First-principles data

lanthanum aluminum silicide (LaAlSi₂) (No. 156) was studied in r2SCAN, where its cell volume per atom equals 22.0 Å³/atom. In experiments on LaAlSi2 (P-3m1), the volume is 21.80 Å³/atom (diffraction). Within r2SCAN, samarium silver uranium oxide (SmAgUO₅) (No. 14) is found to have a cell volume per atom of 15.1 Å³/atom.